Cu2Cd0.5Mn0.5SiS4 [Pmn21], random alloy; r²SCAN; volume 18.8 Å³/atom
SnTe<sub>0.5</sub>As<sub>0.5</sub> [Fm-3m, no. 225], random substitutional alloy; r2SCAN+rVV10; volume 27.5 Å³/atom
orthorhombic Pr<sub>3</sub>Pd<sub>6</sub>Sb<sub>5</sub> [Pmmn, no. 59]; r²SCAN; volume 22.1 Å³/atom
rhombohedral ordered GeTe<sub>0.25</sub>Se<sub>0.75</sub> [R3m, no. 160]; r2SCAN+rVV10; volume 24.4 Å³/atom
PuIBr [C2/m]; r2SCAN+rVV10; volume 34.7 Å³/atom
monoclinic TlSbO<sub>2</sub> [C2/c, no. 15]; r2SCAN+rVV10; volume 19.9 Å³/atom
ScHfN2 [P4/mmm]; r²SCAN; volume 11.4 Å³/atom
Co<sub>0.233</sub>Fe<sub>0.767</sub>Al [Pm-3m, no. 221], random substitutional alloy; r²SCAN; volume 12.1 Å³/atom
monoclinic Ba<sub>3</sub>As<sub>14</sub> [P2<sub>1</sub>/c, no. 14]; r2SCAN+rVV10; volume 27.8 Å³/atom; vs experimental value: volume = 27.58 Å³/atom (diffraction)
Ca(Cu<sub>0.25</sub>Rh<sub>0.75</sub>)<sub>2</sub>Si<sub>2</sub> [I4/mmm, no. 139], random substitutional alloy; r²SCAN; volume 16.5 Å³/atom
(Sc<sub>0.896</sub>Lu<sub>0.104</sub>)<sub>2</sub>O<sub>3</sub> [Ia-3, no. 206], random substitutional alloy; r²SCAN; volume 12.1 Å³/atom
monoclinic ordered Sc<sub>2</sub>Se<sub>0.5</sub>S<sub>2.5</sub> [C2/m, no. 12]; r²SCAN; volume 22.2 Å³/atom
Sr2AuN [Cmcm]; r²SCAN; volume 23.5 Å³/atom; vs experimental value: volume = 23.61 Å³/atom (diffraction)
monoclinic CoO<sub>2</sub> [C2/m, no. 12]; r2SCAN+U+rVV10; volume 9.9 Å³/atom; vs experimental value: CoO2 (Cm): volume = 10.12 Å³/atom (diffraction)
Nb<sub>0.733</sub>Zr<sub>0.267</sub>C [Fm-3m, no. 225], random substitutional alloy; r²SCAN; volume 11.7 Å³/atom
orthorhombic Ti<sub>3</sub>TaC<sub>4</sub> [Cmmm, no. 65]; r²SCAN; volume 10.4 Å³/atom
La(Rh<sub>0.25</sub>Co<sub>0.75</sub>)<sub>2</sub>Ge<sub>2</sub> [I4/mmm, no. 139], random substitutional alloy; r²SCAN; volume 17.7 Å³/atom
tetragonal BiFeO<sub>4</sub> [I4<sub>1</sub>md, no. 109]; r²SCAN; volume 12.1 Å³/atom
Sr3Sn2O7 [Cmcm]; r²SCAN; volume 14.2 Å³/atom; vs experimental value: volume = 14.12 Å³/atom (diffraction)
Sr(Ru<sub>0.25</sub>As<sub>0.75</sub>)<sub>2</sub>O<sub>6</sub> [P-31m, no. 162], random substitutional alloy; r²SCAN; volume 12.8 Å³/atom
tetragonal Al<sub>2</sub>S<sub>3</sub>; r²SCAN; volume 18.6 Å³/atom
Hf<sub>0.952</sub>W<sub>0.048</sub>Se<sub>2</sub> [P-3m1, no. 164], random substitutional alloy; r2SCAN+rVV10; volume 25.0 Å³/atom
orthorhombic ordered HgTe<sub>0.25</sub>S<sub>0.75</sub> [Pmn2<sub>1</sub>, no. 31]; r2SCAN+rVV10; volume 27.7 Å³/atom
rhombohedral Ba<sub>3</sub>W<sub>2</sub>O<sub>9</sub> [R-3c, no. 167]; r²SCAN; volume 14.9 Å³/atom; vs experimental value: volume = 14.77 Å³/atom (diffraction)
UHf2S6 [C2/m]; r2SCAN+rVV10; volume 24.2 Å³/atom
Nb<sub>3</sub>TeSe<sub>3</sub> [P6<sub>3</sub>/m, no. 176], random substitutional alloy; r2SCAN+rVV10; volume 22.8 Å³/atom
orthorhombic Sc<sub>2</sub>Te<sub>3</sub> [Fddd, no. 70]; r2SCAN+rVV10; volume 29.7 Å³/atom; vs experimental value: volume = 29.41 Å³/atom (298 K, diffraction)
hexagonal Ti<sub>2</sub>AlO [P6<sub>3</sub>/mmc, no. 194]; r²SCAN; volume 12.8 Å³/atom
monoclinic Bi<sub>3</sub>SbS<sub>6</sub> [P2<sub>1</sub>/m, no. 11]; r2SCAN+rVV10; volume 25.9 Å³/atom
La2NiAl4Ge2 [I4/mmm]; r²SCAN; volume 20.1 Å³/atom
Cu<sub>2</sub>Zn<sub>0.083</sub>Mg<sub>0.917</sub>SiSe<sub>4</sub> [Pmn2<sub>1</sub>, no. 31], random substitutional alloy; r²SCAN; volume 21.9 Å³/atom
hexagonal Co<sub>12</sub>P<sub>7</sub> [P-6, no. 174]; r²SCAN; volume 10.6 Å³/atom